HgCN5H2 (P21/c): theory against experiment

Volume
- calculated, r2SCAN+rVV10: 11.76 Å³/atom
- measured: 12.14 Å³/atom (298 K, diffraction)